Calculated properties

* BaSrSiO₄ (space group P2₁2₁2₁): r2SCAN net magnetization 0.0 μB per atom
* ScInAl₂O₆ (space group P2/m): r2SCAN net magnetization 0.0 μB per atom
* Rh₄CuIn₅ (space group P4/m): r2SCAN+rVV10 calculated band gap 0.0 eV
* SrCrF₄ (space group I4/mcm): r2SCAN+rVV10 electron DOS mass 0.67 m₀, hole density-of-states effective mass 16.10 m₀, smallest vertical gap to the next band up among states near the conduction band edge 0.32 eV, m*_e along the lightest axis 1.12 m₀, electron effective mass in the heaviest direction 1.12 m₀, splitting between the spin-up and spin-down conduction band minima 0.09 eV
* LiZrNiIn (space group F4̄3m): r2SCAN E_f -0.5 eV per atom
* E-phase TiNiSi: r2SCAN density ρ 5.75 g/cm^3, E_compound − E_competing phases -82 meV/atom, E_coh 5.52 eV per atom, total DOS at the Fermi energy 0.12 per eV per atom
* gamma-copper iodide: r2SCAN+rVV10 bulk elastic modulus 47 GPa; vs expt.: bulk modulus = 36.6 GPa (powder, high-pressure neutron diffraction)
* cubic magnesium stannide(100) surface: RPBE RPBE adsorption energy of H 0.48 eV, RPBE adsorption energy of S -1.26 eV, hydrogen adsorption energy minus sulfur adsorption energy calculated with the RPBE functional 1.73 eV
* TbNi₃GaB (space group P6/mmm), C interstitial defect: revTPSS (remark: 4f moments left out) C-induced change in net cell magnetic moment (one atom added) 0.00 Bohr magnetons
* titanium tritelluride (TiTe₃) (space group P2₁/m), (101) facet: r2SCAN+D4 work function φ 4.6 eV
* Ti₄Sn₁₁TeO₃₂ (space group Fmmm): r2SCAN r2SCAN electronic dielectric constant 4.98
* In3(PO4)2 (space group I-43d), (100) surface: r2SCAN work function φ 5.6 eV
* LaCoSi (space group P4/nmm), (001) surface: PBEsol work function φ 2.2 eV; vs expt.: LaCoSi (P4/nmm): work function = 2.7 eV
* Ta₄OsAu₂ (space group I4/mmm): r2SCAN volume 17 Å³ per atom
* K2Ag8MnAl5F28 (space group P2/m): r2SCAN+rVV10 volume 13 Å³ per atom
* Magnéli phase Ti₉O₁₇: r2SCAN E_f -3.3 eV per atom
* InTaO₃ (space group Fd3̄m): r2SCAN net magnetization 0.0 μB per atom
* MgTi₂O₃ (space group R3̄m): r2SCAN calculated band gap 0.6 eV
* SrMo₄Re₂Se₈(100) surface (space group P1̄): r2SCAN specific surface energy 0.5 J/m²
* HfPo4Te (space group Cmcm), (010) surface, slab: large: RPBE RPBE-calculated adsorption energy E_ads for OH 0.96 eV, RPBE-calculated adsorption energy E_ads for OOH 4.67 eV, E_ads(OH) − E_ads(OOH) (RPBE) -3.71 eV
* LiIn2AsTe2 (space group P-4m2): r2SCAN+rVV10 E_f -0.6 eV per atom
* ScHf₅N₈ (space group C2/m): a learned potential, on a structure that the potential relaxed and DFT didn't volume of the MLFF-optimized structure without DFT optimization 13.11 Å³ per atom, formation energy from a machine-learning potential on its own relaxed structure without DFT relaxation -1.642 eV per atom, energy relative to competing phases from a machine-learning potential, on a geometry optimized with the potential but not with DFT 156 meV/atom
* AlSiCN (space group Pmn2₁), carriers: holes: HSE06 (remark: or more) HSE06 hole effective mass along the heaviest direction 50 m₀
* Pd5S2 (space group C2/c), (100) surface: RPBE specific surface energy 0.3 J/m²
* Ti₄MoSe₄ (space group I4/m): r2SCAN calculated band gap 0.0 eV
* CaMgSbCl (space group R3̄m): r2SCAN+rVV10 density ρ 3.42 g/cm^3, E_compound − E_competing phases 26 meV/atom, E_coh 3.61 eV per atom
* Ba₂AsF (space group I4̄2d): HSE06+D3 volume 29 Å³ per atom
* CuGa35N36 (space group P3m1), neutral N vacancy, N-rich: r2SCAN formation enthalpy 1.2 eV
* Tl₄Y₇UCl₂₈ (space group P1): r2SCAN+rVV10 (remark: the magnetic order is undecided) net magnetization 0.1 μB per atom
* NaAlTe2 (space group Fdd2): r2SCAN+rVV10 E_f -0.8 eV per atom
* AgRh2Te4 (space group C2/m): r2SCAN+rVV10, with faces that a learned potential relaxed and DFT didn't formation energy of a 5 nm nanoparticle from MLIP-relaxed slabs (no DFT relaxation) -0.196 eV per atom
* Zn4AlAsS4 (space group I-4): r2SCAN E_f -0.9 eV per atom